[r²SCAN] YSc4AlN6 (space group Pm), neutral Y-on-Sc antisite (site 1 of 4), 24-atom cell, from the pure elements: formation enthalpy = 1.3 eV
[N12] Sc₆As₂P₃S (space group P-1): DOS within ~0.4 eV of EF = 0.228 states/eV per atom
[sX-LDA] calcium pyroniobate (Ca₂Nb₂O₇) (space group C2/m), (110) slab, d_slab = 5.5 Å: calculated minimum direct energy gap = 5.225 eV
[PBEsol] alpha-tin selenide (space group Pnma), bismuth-for-tin substitution (Bi_Sn), 1 out of 16: calculated largest gap near EF = 0.366 eV, calculated gap between the highest occupied and lowest unoccupied levels = 0.000 eV [experiment: undoped SnSe (orthorhombic GeS type, Pnma): band gap = 0.9 eV]
[HSE06] silver indium selenide (AgInSe₂) (space group R-3m), manganese-for-silver substitution (Mn_Ag), 1 out of 7 (remark: doubtful: it includes the strain energy of another functional's geometry): substitution energy = -1.5 eV
[r2SCAN+rVV10] HMnCl3, Cu substituting for Mn in a sheet, 1 in 6 (remark: not the ground state; doubtful: the cell isn't fully relaxed): VBM depth below vacuum = 6.4 eV
[MACE-MPA-0 (machine-learned potential)] MgY₂CrB (space group P4/mmm): C44 = 32.94 GPa, VRH Poisson's ratio = 0.279, longitudinal acoustic velocity (polycrystalline average) = 4.888 km s⁻¹, polycrystalline transverse sound velocity = 2.708 km s⁻¹, θD from elastic constants = 323.1 K
[PBEsol] YCo₉Si₂ (space group I4₁/amd), manganese-for-cobalt substitution (Mn_Co) (12-fold site), 1 out of 18: lattice parameter along the a axis = 9.547 Å, unit-cell edge length c = 6.203 Å, ⟨d⟩ from the doped site to its 12 NNs = 2.571 Å, relative change in volume per atom = 0.756 %
[HISS] (11-20)-oriented SrPdF₆ surface (space group R-3m), d_slab = 14.5 Å: VBM depth below vacuum = 11.3 eV
[r²SCAN] (0001)-oriented Co₃Ni₂ surface (space group R-3m), d_slab = 10.0 Å: calculated band gap = 0.0 eV
[PBEsol] ZnN₆ (space group C2), iron-for-zinc substitution (Fe_Zn), 1 out of 4: net spin magnetic moment per cell = 4 μB, maximum site-projected spin moment = 3.089 μB
[HSE06] YSiO (space group R-3m): calculated largest gap near EF = 1.149 eV, calculated gap between the highest occupied and lowest unoccupied levels = 1.149 eV
[r2SCAN+D3(BJ)] AgHS (space group Aem2), two-dimensional (2D) nanosheet, layer count 4: effective mass of electrons = 0.68 m_0
[r²SCAN] Sr3CaHf4O12 (space group Pm), Ti substituting for Hf (site 2 of 2), 1 in 8 (remark: doubtful): substitution energy = 1.3 eV
[PET-OMAD-S+D3(BJ) (machine-learned potential)] AuHgS (space group C2/m) (remark: doubtful: it relaxed to a cell whose proportions differ from the given one's by over 8%): enthalpy of formation = -0.1 eV/atom
[PBEsol] Pd₄Ni (space group I4/mmm) (remark: without LO-TO splitting): maximum zone-center phonon frequency (no LO-TO splitting) = 246 cm^-1